Bi2FeMnO6 (space group R-3); MACE-MPA-0 (machine-learned potential); lowest optical phonon at the zone centre (negative if imaginary) 100.8 cm⁻¹
AuCrMg2N (space group P4/mmm); MVS (remark: not the ground state); magnetic moment 0.60 μB per atom
CsAgF4 (cesium tetrafluoroargentate(III)) (space group P4/mmm); LDA; volume 17.3 Å³ per atom
CoCu2GaSc4 (space group R-3m), -1.2% (10-10) biaxial strain; HSE06; volume 16.9 Å³ per atom
NSc3Zn (space group Cmcm); MACE-MPA-0 (machine-learned potential); shear modulus (Hill average) 52.44 GPa; Young's modulus (Hill average) 130.4 GPa; Poisson's ratio (Hill average) 0.243; longitudinal speed of sound in a polycrystal 6.113 km/s; transverse speed of sound in a polycrystal 3.561 km/s; elastic Debye temperature 455.6 K
GaNiPdPt (space group P4/nmm); mBEEF; density of states within about 0.2 eV of the Fermi level 0.886 states/eV per atom
Mo2VS6 (space group C2/m); rev-vdW-DF2; formation energy -0.89 eV per atom
LaCo (space group P63/mmc), +1% biaxial strain in the (0001) plane; LDA; density of states within about 0.2 eV of the Fermi level 0.732 states/eV per atom; mean Fermi velocity 3.446 10⁵ m/s; spin polarisation near the Fermi level 3.19 %; largest spin moment on one atom 0.617 μB; energy relative to the unstrained cell -12.72 meV/atom; mean in-plane stress, positive in tension 1.272 GPa
Al4CuNi2Pt (space group P4mm); MACE-MPA-0 (machine-learned potential); shear modulus (Hill average) 49.29 GPa; Young's modulus (Hill average) 134.7 GPa; elastic constant C11 201.7 GPa; elastic constant C12 148.8 GPa; elastic constant C13 158.1 GPa; elastic constant C33 183.1 GPa
CdS6Zn5 (space group R3), [11-20] axis strained uniaxially by +1.5%; WC; hole mass (harmonic mean over directions) 0.443 m_e
HfPtSe6V (space group P3m1); LDA; density of states within about 0.2 eV of the Fermi level 0.365 states/eV per atom; spin polarisation near the Fermi level 65.49 %; largest spin moment on one atom 1.250 μB
CoFeTi2 (space group P4/mmm); MACE-MPA-0 (machine-learned potential); volume 13.1 Å³ per atom
IrCo2Ni2 (space group P4/n); PBEsol+DMFT; calculated band gap 0.00 eV
InSbSn (space group Cm); HSE06 (remark: doubtful: it includes the strain energy of another functional's geometry); formation energy 0.03 eV per atom
CdO6Sr2U (space group Fm-3m); CHGNet 0.3.0 (machine-learned potential); volume 16.0 Å³ per atom
I2La2Pb (space group R-3m); PBEsol+D3(BJ) (remark: doubtful: the gap is so narrow that the bands may be inverted); electron effective mass 0.32 electron masses
C4H8I4Sn (space group P-421c), +1.5% biaxial strain in the (110) plane, other dimensions held; optPBE-vdW; energy relative to the unstrained cell 0.271 meV/atom; mean in-plane stress, positive in tension 0.301 GPa
In2Al4As5Sb (space group P3m1), at 4 GPa; B3PW91; calculated smallest direct gap 1.745 eV
C12H12S4 (space group P21/c); r²SCAN+D3(BJ); volume 10.0 Å³ per atom; vs experiment: volume 10.66 Å³/atom (296 K, diffraction)
MgY2Te4 (space group R-3m), on the lattice of MgBi2Te4; HSE06+D3(BJ); calculated smallest direct gap 2.600 eV
C5H4F2OS2 (space group C2/c), +1.5% biaxial strain in the (100) plane; HSE06+D3; volume 13.5 Å³ per atom
In4O3 (space group I4/mmm); revTPSS (remark: doubtful: it includes the strain energy of another functional's geometry); formation energy -0.73 eV per atom
LaPb2PtSi (space group I4mm); HSE06; density of states within about 0.2 eV of the Fermi level 0.255 states/eV per atom
CaPb2S3 (space group P-3m1); OFR2; formation energy -1.19 eV per atom